Simulation summary

CuF (#216) by BLYP → enthalpy of formation -1.0 eV/atom
scheelite-type PbWO₄ (#88), on the r2SCAN structure by HLE17 → calculated smallest direct gap 3.69 eV; vs lab value: band gap = 4.7 eV (thermoluminescence and photocurrent)
Eu₃S₄ (#220) by HSE06 → total magnetic moment per atom 2.7 μB per atom
CsGdCdSe₃ (#63) by r²SCAN+D4 (remark: in its own antiferromagnetic order) → total magnetic moment per atom 0.0 μB per atom
half-Heusler YPtSb by r²SCAN0 → unit-cell parameter a 6.549 Å; vs lab value: a = 6.516 Å (diffraction)
ThOS (#129) by PBE → volume per atom 18 Å^3/atom; vs lab value: volume = 17.66 Å³/atom (diffraction)
CsCl-type HfRh by r²SCAN0 → enthalpy of formation -1.1 eV/atom; vs lab value: formation enthalpy = -192 kJ/mol (give or take 0.023)
Ba₂TiGe₂O₈ (#35) by LDA → enthalpy of formation -2.8 eV/atom